Al2NP (P3m1, #156), ε_[1-100] = -2.4%, uniaxial by PBE → lattice parameter a 3.432 Å, cell length c 5.822 Å, crystal density 2.724 g/cm^3, nearest-neighbor distance averaged over all atoms 2.025 Å, minimum first-shell coordination distance d_min of P 2.255 Å, longest P–X distance (X = first-shell neighbor) 2.375 Å
β-tin nitride (P63/m, #176), ε_[0001] = -1.5%, uniaxial by PBEsol → lattice parameter a 8.869 Å, cell length c 3.384 Å, crystal density 5.939 g/cm^3, nearest-neighbor distance averaged over all atoms 2.026 Å, minimum first-shell coordination distance d_min of N 2.025 Å, longest N–X distance (X = first-shell neighbor) 2.061 Å [measured: unstrained Sn3N4 (γ, spinel, Fd-3m): density 7.42 g/cm³]
CaPbNb2O6 (P4mm) by PBEsol → lattice parameter a 4.019 Å, cell length c 8.046 Å, crystal density 6.760 g/cm^3, nearest-neighbor distance averaged over all atoms 2.122 Å
Nb3Mo3PtAl (Pmm2), -2.25% biaxial strain in the (100) plane by PBEsol → lattice parameter a 5.083 Å, b 4.931 Å, cell length c 4.930 Å, crystal density 10.60 g/cm^3, nearest-neighbor distance averaged over all atoms 2.540 Å, minimum first-shell coordination distance d_min of Nb 2.433 Å
TiWO5 (Pm, #6) by r2SCAN → lattice parameter a 6.144 Å, b 3.708 Å, cell length c 7.358 Å, crystal density 6.182 g/cm^3, nearest-neighbor distance averaged over all atoms 1.857 Å, ∠(a, c) of the conventional cell 92.61 °
Ba2PbNb3O9 (P4/mmm, #123), at p = 5 GPa by r2SCAN → lattice parameter a 4.046 Å, cell length c 12.19 Å, crystal density 7.529 g/cm^3, nearest-neighbor distance averaged over all atoms 2.189 Å, mean Nb-site bond distance (CN = 6) 2.026 Å
MoSeTe (P-6m2, #187), -2% (0001) biaxial strain by rev-vdW-DF2 → lattice parameter a 3.349 Å, cell length c 27.34 Å, crystal density 7.567 g/cm^3, nearest-neighbor distance averaged over all atoms 2.612 Å, minimum first-shell coordination distance d_min of Te 2.703 Å, longest Te–X distance (X = first-shell neighbor) 2.711 Å
NbW3Se8 (Pmm2, #25) by PBE+D3(BJ) → lattice parameter a 3.317 Å, b 12.65 Å, cell length c 5.746 Å, crystal density 8.785 g/cm^3, nearest-neighbor distance averaged over all atoms 2.542 Å, minimum first-shell coordination distance d_min of Se 2.532 Å
aluminum diboride (AlB2) (P6/mmm, #191), -4.5% (0001) biaxial strain by PBEsol → lattice parameter a 2.866 Å, cell length c 3.287 Å, crystal density 3.451 g/cm^3, nearest-neighbor distance averaged over all atoms 1.881 Å, minimum first-shell coordination distance d_min of Al 2.332 Å, longest Al–X distance (X = first-shell neighbor) 2.332 Å [measured: unstrained AlB2 (AlB2 type, P6/mmm): a = 3.01, c = 3.26 Å; unstrained AlB2 (P6/mmm): density 3.2 g/cm³ (specific gravity)]
ordered NbS0.25Se1.75 (P3m1, #156) by PBE+D3(BJ) → lattice parameter a 3.407 Å, cell length c 24.42 Å, crystal density 6.469 g/cm^3, nearest-neighbor distance averaged over all atoms 2.571 Å
ordered Ge0.625Si0.375 (P3m1, #156), at p = 0.5 GPa by PBE → lattice parameter a 3.976 Å, cell length c 13.06 Å, crystal density 4.156 g/cm^3, nearest-neighbor distance averaged over all atoms 2.428 Å, minimum first-shell coordination distance d_min of Ge 2.413 Å, longest Ge–X distance (X = first-shell neighbor) 2.486 Å
α-SnSe (Pnma) by rev-vdW-DF2 → lattice parameter a 11.69 Å, b 4.198 Å, cell length c 4.462 Å, crystal density 5.996 g/cm^3, nearest-neighbor distance averaged over all atoms 2.780 Å, minimum first-shell coordination distance d_min of Se 2.780 Å [measured: a = 11.518, b = 4.162, c = 4.444 Å (orthorhombic Pnma layered, 295 K, Pnma setting, X-ray diffraction, on the paper's own axes), density 6.18 g/cm³ (theoretical (fully dense) density)]
V2OTeI2 (P4mm, #99) by r2SCAN+rVV10 → lattice parameter a 3.869 Å, cell length c 9.163 Å, crystal density 6.045 g/cm^3, nearest-neighbor distance averaged over all atoms 2.527 Å, minimum first-shell coordination distance d_min of V 1.951 Å, longest V–X distance (X = first-shell neighbor) 1.951 Å
Mn2FeCo (Pmm2, #25), ε_[001] = -1%, uniaxial by PBE (remark: doubtful) → lattice parameter a 2.477 Å, b 3.930 Å, cell length c 4.260 Å, crystal density 8.997 g/cm^3, nearest-neighbor distance averaged over all atoms 2.420 Å, minimum first-shell coordination distance d_min of Mn 2.418 Å
magnesium metasilicate (MgSiO3) (Pbcn, #60), -1.5% (010) biaxial strain by LDA → lattice parameter a 9.071 Å, b 8.751 Å, cell length c 5.202 Å, crystal density 3.230 g/cm^3, nearest-neighbor distance averaged over all atoms 1.689 Å, minimum first-shell coordination distance d_min of Mg 1.981 Å [measured: MgSiO3 (Pbcn): a = 9.25, b = 8.74, c = 5.32 Å (diffraction, on the paper's own axes); unstrained MgSiO3 (protoenstatite, Pbcn): density 3.1 g/cm³ (theoretical (X-ray) density)]
Pb3Sn3STe5 (Pmmm, #47) by r2SCAN → lattice parameter a 4.503 Å, b 6.382 Å, cell length c 13.53 Å, crystal density 7.039 g/cm^3, nearest-neighbor distance averaged over all atoms 3.144 Å